{"formula": "wurtzite indium arsenide", "measured": "a = 4.274 Å (wurtzite); InAs (sphalerite, F-43m): density = 5.66 g/cm³", "xc": "DFT (PBE)", "density [g/cm³]": 5.317, "mean distance to the nearest neighbour [Å]": 2.678, "lattice constant a [Å]": 4.367, "lattice constant c [Å]": 7.175, "mean distance from the As site to its 4 nearest neighbours [Å]": 2.680}
{"formula": "Janus SnSSe", "sg": "P3m1", "measured": "SnSSe (alloy, P-3m1): band gap = 1.59 eV (nanostructure, diffuse reflectance)", "xc": "GW (G0W0@PBE)", "calculated band gap [eV]": 1.29}
{"formula": "trigonal selenium", "measured": "volume = 27.10 Å³/atom (diffraction)", "xc": "DFT (PBE)", "volume [Å³/atom]": 29.6}
{"formula": "Zn₃Hg₅S₇Se", "sg": "P3m1", "xc": "PET-OMat-S (machine-learned potential)", "volume [Å³/atom]": 24.8}
{"formula": "Ba₂SbTaO₆", "sg": "P4/mmm", "xc": "r2SCAN meta-GGA", "energy of formation [eV/atom]": -2.65}
{"formula": "ZrTiCo2P2", "sg": "P-4m2", "xc": "DFT (PBEsol)", "static permittivity": 28.0}
{"formula": "PdPtFe₂", "sg": "Cmmm", "xc": "SevenNet-0 (machine-learned potential)", "bulk modulus [GPa]": 129}
{"formula": "W2Ru3", "sg": "Fmmm", "case": "on the lattice of W2Mo3", "xc": "DFT (PBEsol)", "density of states within about 0.2 eV of the Fermi level [states/eV per atom]": 1.515}